MgCu2ZnGa2 in P-3m1, trigonal by r2SCAN+SOC → density of states within about 0.2 eV of the Fermi level 0.254 states/eV per atom
Pd4Au3Al in I4/mmm by HISS+SOC → density of states within about 0.2 eV of the Fermi level 0.148 states/eV per atom
SrMgAg2Ga2 in P-3m1 by MS0 → density of states within about 0.2 eV of the Fermi level 0.338 states/eV per atom
D03 Fe3Ga in Fm-3m by rMS-RPBEl → density of states within about 0.2 eV of the Fermi level 1.056 states/eV per atom, mean Fermi velocity 2.604 10⁵ m/s, spin polarisation near the Fermi level -59.37 %, largest spin moment on one atom 2.410 μB; vs measured: ordered moment 2.5 μB (for Fe)
FePt2 in Immm, orthorhombic by PBEsol+SOC → density of states within about 0.2 eV of the Fermi level 0.881 states/eV per atom, largest spin moment on one atom 2.987 μB, largest orbital moment on one atom, in size 0.078 μB
InGa in Cmcm by PBEsol → density of states within about 0.2 eV of the Fermi level 0.414 states/eV per atom, mean Fermi velocity 11.66 10⁵ m/s
Sc2Ag3 in I4/mmm, at 5 GPa by PBEsol → density of states within about 0.2 eV of the Fermi level 0.654 states/eV per atom
TaV2Ge6 in C222, orthorhombic, using the TaNb2Ge6 cell parameters by PBEsol → density of states within about 0.2 eV of the Fermi level 0.549 states/eV per atom
YScNi4Ga2 in P-6m2, hexagonal by r2SCAN+rVV10 → density of states within about 0.2 eV of the Fermi level 0.614 states/eV per atom
WMoGe2Si2 in Cm, monoclinic by SCAN → density of states within about 0.2 eV of the Fermi level 0.103 states/eV per atom
Nb3B4 in Immm, -1.6% biaxial strain in the (100) plane by PBEsol → density of states within about 0.2 eV of the Fermi level 0.279 states/eV per atom, energy relative to the unstrained cell 10.87 meV/atom, mean in-plane stress, positive in tension -10.93 GPa
Mn2NiSi in P4/mmm by PBEsol → density of states within about 0.2 eV of the Fermi level 0.895 states/eV per atom, mean Fermi velocity 2.242 10⁵ m/s, spin polarisation near the Fermi level -2.81 %, shear modulus (Hill average) 90.93 GPa, Young's modulus (Hill average) 236.1 GPa, largest spin moment on one atom 1.869 μB
ScS in P63/mmc by PBEsol → density of states within about 0.2 eV of the Fermi level 0.608 states/eV per atom, mean Fermi velocity 3.995 10⁵ m/s, shear modulus (Hill average) 68.01 GPa, Young's modulus (Hill average) 168.8 GPa, elastic constant C11 170.9 GPa, elastic constant C12 54.47 GPa
In4NPAs2 in R3m by PBEsol → density of states within about 0.2 eV of the Fermi level 0.098 states/eV per atom
RuIrGe2 in P4/mmm, tetragonal, using the RuNiGe2 cell parameters by r2SCAN → density of states within about 0.2 eV of the Fermi level 0.572 states/eV per atom, mean Fermi velocity 4.185 10⁵ m/s, Drude plasma energy (mean over directions) 6.744 eV, Drude plasma energy (in the basal plane) 6.746 eV, Drude plasma energy (along c) 6.742 eV, resistivity times mean free path, ρλ (mean over directions) 8.570 10⁻¹⁶ Ω m²
SiSbTe3 in P21/m, monoclinic by SCAN (remark: doubtful) → density of states within about 0.2 eV of the Fermi level 0.443 states/eV per atom